Calculated properties

hexagonal scandium monoselenide (ScSe) (P6$_3$/mmc, hexagonal)
functional: r2SCAN
lattice constant a: 3.821 Å
lattice constant c: 12.90 Å
density: 5.048 g/cm³
mean distance to the nearest neighbour: 2.704 Å
shortest distance from Sc to another atom: 2.675 Å

LaAuGa2 (R-3m), -3% biaxial strain in the (0001) plane
functional: r2SCAN
lattice constant a: 4.224 Å
lattice constant c: 16.79 Å
density: 9.127 g/cm³
mean distance to the nearest neighbour: 2.716 Å
shortest distance from Ga to its first shell of neighbours: 2.576 Å
longest distance from Ga to its first shell of neighbours: 3.626 Å

rhombohedral Al$_3$Ga$_4$As$_7$ (R3m, rhombohedral)
functional: r2SCAN
lattice constant a: 4.011 Å
lattice constant c: 68.74 Å
density: 4.599 g/cm³
mean distance to the nearest neighbour: 2.455 Å

rhombohedral AlInS$_3$ (R3c, rhombohedral)
functional: r2SCAN
lattice constant a: 6.321 Å
lattice constant c: 16.90 Å
density: 4.054 g/cm³
mean distance to the nearest neighbour: 2.424 Å

Sn3Ge2C (I-4m2), -1% uniaxial strain along [001]
functional: r2SCAN
lattice constant a: 4.083 Å
lattice constant c: 17.26 Å
density: 5.928 g/cm³
mean distance to the nearest neighbour: 2.460 Å
shortest distance from Sn to its first shell of neighbours: 2.334 Å
longest distance from Sn to its first shell of neighbours: 2.590 Å

rhombohedral PbGa$_2$Br$_6$ (R3, rhombohedral), (0001) plane strained biaxially by -1.5%
functional: HSE06+D3
lattice constant a: 6.892 Å
lattice constant c: 22.84 Å
density: 4.380 g/cm³
mean distance to the nearest neighbour: 2.469 Å
shortest distance from Pb to its first shell of neighbours: 3.074 Å
longest distance from Pb to its first shell of neighbours: 3.077 Å

Zn6SeSTe4 (I222, No. 23), -2.4% biaxial strain in the (010) plane
functional: HSE06
lattice constant a: 4.154 Å
lattice constant b: 7.251 Å
lattice constant c: 18.43 Å
density: 6.064 g/cm³
mean distance to the nearest neighbour: 2.545 Å
shortest distance from S to its first shell of neighbours: 2.435 Å

monoclinic iodine(I) bromide (IBr) (P2$_1$/c, monoclinic), at 4 GPa
functional: rVV10
lattice constant a: 11.54 Å
lattice constant b: 3.971 Å
lattice constant c: 12.68 Å
density: 5.537 g/cm³
mean distance to the nearest neighbour: 2.701 Å
shortest distance from I to its first shell of neighbours: 2.628 Å
experiment: IBr (Cmc21) at ambient pressure: density = 4.4157 g/cm³ (273 K)

SnPtS2TeSe (C2/m), +2.4% uniaxial strain along [010]
functional: r²SCAN+D3(BJ)
lattice constant a: 11.66 Å
lattice constant b: 7.735 Å
lattice constant c: 8.387 Å
density: 6.697 g/cm³
mean distance to the nearest neighbour: 2.506 Å
shortest distance from S to its first shell of neighbours: 2.397 Å

spinel CdAl2O4 (Fd-3m)
functional: r2SCAN
lattice constant a: 8.376 Å
density: 5.208 g/cm³
mean distance to the nearest neighbour: 1.964 Å
mean distance from Cd to its 4 nearest neighbours: 2.106 Å

N (C2/c), +1% uniaxial strain along [001]
functional: rev-vdW-DF2
remark: doubtful
lattice constant a: 6.294 Å
lattice constant b: 4.053 Å

YC2 (Fmmm)
functional: r2SCAN
lattice constant a: 5.197 Å
lattice constant b: 5.201 Å
lattice constant c: 6.184 Å
density: 4.487 g/cm³
mean distance to the nearest neighbour: 1.677 Å
mean distance from Y to its 10 nearest neighbours: 2.632 Å
experiment: YC2 (I4/mmm): density = 4.58 g/cm³ (X-ray density)

2H-metallic silver, (11$\bar{2}$0) plane strained biaxially by +2%
functional: r2SCAN
remark: doubtful: the k-mesh, or the interpolation on it, may be too coarse
lattice constant a: 2.918 Å
lattice constant c: 4.892 Å
experiment: unstrained Ag (P63/mmc): a = 2.93, c = 4.79 Å (diffraction)

Zr3Se5Te (P3m1)
functional: r²SCAN+D3(BJ)
lattice constant a: 3.814 Å
lattice constant c: 18.85 Å
density: 5.566 g/cm³
mean distance to the nearest neighbour: 2.712 Å

rhombohedral discandium trisulfide (Sc$_2$S$_3$) (R$\bar{3}$, rhombohedral)
functional: r2SCAN
lattice constant a: 6.424 Å
lattice constant c: 18.26 Å
density: 2.842 g/cm³
mean distance to the nearest neighbour: 2.549 Å
shortest distance from S to its first shell of neighbours: 2.541 Å
longest distance from S to its first shell of neighbours: 2.641 Å
experiment: Sc2S3 (Fddd): density = 2.917 g/cm³ (x-ray)

tetragonal CuRu$_2$Co (P4/mmm, tetragonal)
functional: r2SCAN
lattice constant a: 2.613 Å
lattice constant c: 7.305 Å
density: 10.80 g/cm³
mean distance to the nearest neighbour: 2.563 Å
mean distance from Ru to its 12 nearest neighbours: 2.604 Å

Sr2Ru4Ge2AsP (Amm2)
functional: r2SCAN
lattice constant a: 5.961 Å
lattice constant b: 5.958 Å
lattice constant c: 10.62 Å
density: 7.312 g/cm³
mean distance to the nearest neighbour: 2.540 Å
shortest distance from Ge to its first shell of neighbours: 2.426 Å

orthorhombic ordered Cd$_{0.2}$Hg$_{0.8}$Se$_{0.6}$Te$_{0.4}$ (Imm2, orthorhombic), (001) plane strained biaxially by +1.6%
functional: r2SCAN
lattice constant a: 4.575 Å
lattice constant b: 4.575 Å
lattice constant c: 30.58 Å
density: 7.300 g/cm³
mean distance to the nearest neighbour: 2.726 Å
shortest distance from Cd to its first shell of neighbours: 2.689 Å

MgZnSe2 (R3m), at 1.5 GPa
functional: r2SCAN
lattice constant a: 4.064 Å
lattice constant c: 19.99 Å
density: 4.314 g/cm³
mean distance to the nearest neighbour: 2.464 Å
shortest distance from Se to its first shell of neighbours: 2.436 Å
longest distance from Se to its first shell of neighbours: 2.552 Å

orthorhombic Mg$_2$BaO$_3$ (Immm, orthorhombic)
functional: r2SCAN
lattice constant a: 3.594 Å
lattice constant b: 4.165 Å
lattice constant c: 10.56 Å
density: 4.915 g/cm³
mean distance to the nearest neighbour: 2.149 Å
shortest distance from Mg to its first shell of neighbours: 2.019 Å

monoclinic K$_2$NaI$_3$ (C2/m, monoclinic)
functional: PBEsol
lattice constant a: 8.300 Å
lattice constant b: 4.793 Å
lattice constant c: 11.88 Å
density: 3.387 g/cm³
mean distance to the nearest neighbour: 3.368 Å
mean distance from Na to its 6 nearest neighbours: 3.265 Å

monoclinic POFCl$_2$ (P2$_1$/c, monoclinic)
functional: r²SCAN+D3(BJ)
lattice constant a: 9.315 Å
lattice constant b: 5.540 Å
lattice constant c: 9.055 Å
density: 2.155 g/cm³
mean distance to the nearest neighbour: 1.682 Å
β of the conventional cell: 115.5 °

rhombohedral Al$_4$Co$_2$Rh (R$\bar{3}$m, rhombohedral)
functional: r2SCAN
lattice constant a: 4.069 Å
lattice constant c: 19.48 Å
density: 5.864 g/cm³
mean distance to the nearest neighbour: 2.427 Å

cubic CuPt$_7$ (Fm$\bar{3}$m, cubic)
functional: r2SCAN
lattice constant a: 7.807 Å
density: 19.95 g/cm³
mean distance to the nearest neighbour: 2.760 Å
experiment: a = 7.789 Å (kitagohaite, Ca7Ge type, powder XRD), density = 19.958 g/cm³ (kitagohaite, Ca7Ge type, calculated from X-ray cell)